Simulation summary

formula & symmetry & case & method & volume [Å³ per atom] & experiment \\
\hline
CoGaF₆ & No. 148 & - & DFT-PBEsol & 12 & - \\
Pb₄H₆Cl₁₀Si₄ & No. 2 & at 3 GPa & rVV10 & 21 & - \\
Ta & No. 229 & -0.5% biaxial strain in the (111) plane & DFT-PBEsol & 18 & unstrained Ta (Im-3m): volume 18.01 Å³/atom (diffraction) \\
SnAl₈ & No. 139 & - & PBEsol+D3(BJ) & 17 & - \\
ScBiCl₆ & No. 148 & - & DFT-HSE06 & 27 & - \\
Hg₂Pb₃S₂Te₃ & No. 8 & - & DFT-PBEsol & 29 & - \\
Se & No. 166 & at 2 GPa & DFT (LDA) & 22 & Se (P21/c) at ambient pressure: volume 30.28 Å³/atom (diffraction) \\
Bi₃As₅Te₆ & No. 6 & -2% biaxial strain in the (001) plane & DFT-r2SCAN & 30 & - \\